DFT results

According to PW91, MoSiC2 (P63mc) (-2% biaxial strain in the (0001) plane) has an average volume per atom of 11.4 A^3/atom. According to PBE+D3, Al4AsGa4P7 (P3m1) (+0.5% uniaxial strain along [0001]) has an electron effective mass m* of 0.32 m0. According to DFT (PBE), the hafnium zirconium titanium oxide Hf2ZrTiO8 (C2/m) (-2.25% biaxial strain in the (001) plane, other dimensions held) has an avg. NN distance rNN of 1.998 Å, a minimum distance from Hf to its nearest neighbors of 2.038 Å and a longest Hf bond length in the first coordination shell of 2.073 Å. According to PET-OMAD-S (machine-learned potential), SrHfSb2Te2 (P4mm) has an average volume per atom of 27.5 A^3/atom. According to DFT (PBE), an ultrathin sheet of P2S6TiV (+1.6% biaxial strain in its plane) (remark: doubtful) has a vacuum work function of 4.25 eV. At the DFT (PBEsol) level, the copper tin fluoride CuSnF6 (R-3) (+2% uniaxial strain along [0001]) shows an average strain perpendicular to the loading direction of -1.251 %. According to DFT (PBE), the calcium hafnium tantalum oxide CaHfTa2O8 (P2) (-0.8% uniaxial strain along [001]) has a longest Ta bond length in the first coordination shell of 2.066 Å and an average strain perpendicular to the loading direction of 0.253 %. According to rVV10, hexagonal graphite (carbon) (+3% biaxial strain in the (0001) plane) has a lattice constant a of 2.544 Å, a density of 2.100 g/cm^3, an avg. NN distance rNN of 1.469 Å, a minimum distance from C to its nearest neighbors of 1.469 Å and a longest C bond length in the first coordination shell of 1.469 Å. As measured, unstrained C (graphite (A9), P63/mmc) has a = 2.461, c = 6.707 Å. As measured, unstrained C (lonsdaleite, P63/mmc) has a density of 3.51 g/cm³. According to DFT (r2SCAN), a sheet of Ga2SeS (+2% biaxial strain in its plane) (remark: doubtful) has an ionization potential of 6.10 eV. According to DFT (PBEsol), ordered Ge0.2Si0.8 (R3m) (+3% uniaxial strain along [0001]) has an average strain perpendicular to the loading direction of -0.493 %. At the WC level, L12 AuNi3 shows an average volume per atom of 12.1 A^3/atom. At the MACE-MPA-0 (machine-learned potential) level, the gallium aluminum arsenide Ga4Al3As7 (Cm) shows a lowest ω_opt(Γ) (< 0 if imaginary) of 63.36 cm^-1. According to rev-vdW-DF2, CGeSZn (Pmm2) has a formation energy per atom of 0.08 eV/atom. According to PET-OMat-S (machine-learned potential), PbSeSn2Te2 (P3m1) has an average volume per atom of 32.1 A^3/atom. At the SevenNet-l3i5 (machine-learned potential) level, ordered Mg0.5Cd0.5Te (P-4m2) (-2.4% uniaxial strain along [001]) (remark: without LO-TO splitting) shows a maximum zone-center phonon frequency (no LO-TO splitting) of 227 cm^-1. According to PET-OMAD-S (machine-learned potential), AlB2-type yttrium diboride (P6/mmm) has an average volume per atom of 11.8 A^3/atom. Measurements on it find a volume of 11.98 Å³/atom (diffraction). According to DFT (PBEsol), Ga5AlN6 (P31m) (+4.5% biaxial strain in the (0001) plane) has a lattice constant a of 5.735 Å, a length of lattice vector c of 5.043 Å, a density of 5.313 g/cm^3, an avg. NN distance rNN of 1.950 Å, a minimum distance from Al to its nearest neighbors of 1.907 Å and a longest Al bond length in the first coordination shell of 1.949 Å. At the rigid-ion Morse (force field) level, stannic oxide (P42/nmc) shows an average volume per atom of 11.8 A^3/atom. As measured, SnO2 (P42/mnm) has a volume of 11.92 Å³/atom (diffraction). According to PBE+D3(BJ), ordered AlSe0.5S0.5 (P-6m2) (+1.5% biaxial strain in the (0001) plane) has a total energy per atom referenced to zero strain of 3.798 meV/atom and an average of the two in-plane principal stresses (tension taken as positive) of 1.774 GPa. At the PBE0@PBE level, the indium aluminum nitride InAl2N3 (Cm) (+2.4% biaxial strain in the (010) plane, other dimensions held) shows a theoretical bandgap energy of 3.04 eV. According to DFT (r2SCAN), the rubidium zinc arsenide RbZn4As3 (P4/mmm) (remark: without LO-TO splitting) has a maximum zone-center phonon frequency (no LO-TO splitting) of 232 cm^-1. At the DFT (PBE) level, Br6Cs2GePb (P4/mmm) shows an average volume per atom of 39.8 A^3/atom. According to DFT (PBE), the cobalt chromium germanide CoCrGe2 (P21) (-1% uniaxial strain along [001]) has a N(E) within ~0.2 eV of EF of 0.723 states/eV per atom, a near-EF spin polarization of -15.99 %, a maximum spin magnetic moment on a single atom of 0.858 μB, a total energy per atom referenced to zero strain of 0.772 meV/atom and an applied uniaxial stress (σ > 0 for tension) of -1.775 GPa. According to DFT (PBEsol), ordered Al0.5Ga0.5As (P3m1) has a density of 4.485 g/cm^3, an avg. NN distance rNN of 2.454 Å, a lattice constant a of 4.000 Å, a length of lattice vector c of 6.587 Å and an average distance from the As site to its 4 nearest neighbors of 2.457 Å.